Computed values

Calculations on the (10-10) surface of wurtzite CdSe [P63mc] (7.5 Å film) with DFT-PBEsol yield an ionization potential (IP) of 5.68 eV. Experimentally, CdSe (P63mc) has an ionisation energy of 6.6 eV (photoemission threshold).
Calculations on CdZrP2 [P3m1] with DFT-PBEsol yield a unit-cell edge length a of 4.347 Å and a c-axis lattice parameter of 5.472 Å.
With DFT-PBEsol, we obtain for HfZrO4 [I41/a] (remark: doubtful) a static k value of 55.8. Measurements on Hf0.5Zr0.5O2 (alloy) find a static permittivity of 61 (10 nm film, 1 kHz, zero bias, oxygen-deficient (0.1 s ozone dose), mixed orthorhombic/tetragonal, small-signal capacitance).
Calculations on YScInN3 [Imm2] with DFT-PBE yield a CBM effective mass of 0.40 mₑ.
With rev-vdW-DF2, we obtain for a sheet of Sn3GeO4 [P21] (1 layer) a cleavage energy of 0.31 J m-2.
Calculations on CdMgAl4O8 [F-43m] with SevenNet-0 (machine-learned potential) yield a ΔHf of -2.72 eV atom⁻¹.
Calculations on a neutral Ga vacancy in a sheet of GaSe (36-atom cell) with DFT-PBEsol (remark: doubtful) yield a M_tot per cell of 0.998 Bohr magnetons.
Calculations on a (110) film of KCl (about 8 Å thick, with Rb for the outermost K) with PBE+D3(BJ) yield a conduction band minimum below the vacuum level of 0.32 eV.
With DFT-r2SCAN, we obtain for a (001)-oriented Pd4Se surface [P-42_1c] (5.6 Å thin film) (remark: doubtful: it includes the strain energy of another functional's geometry) a surface energy per unit area of 1.03 J m-2.
Calculations on substitutional Zr on the Ta site (Zr_Ta) in tantala [Pbam] (1 of 8 replaced) with DFT-HSE06 yield a calculated largest gap near EF of 3.890 eV, a calculated gap between the highest occupied and lowest unoccupied levels of 0.000 eV, a M_tot per cell of 1 Bohr magnetons and a highest spin moment of any atom of 0.134 Bohr magnetons. Experimentally, undoped Ta2O5 (phase not stated) has a band gap of 4.2 eV (300 K).
Calculations on substitutional I on the Se site (I_Se) (site 1 of 3) in Cd4Se3Te [P3m1] (doped at 1 in 12, biaxially strained by +2.4% in the (0001) plane) with DFT-PBE yield a substitutional energy of 0.53 eV.
Calculations on SnGe2O6 [C2] with DFT-PBE yield a ΔHf of -1.53 eV atom⁻¹.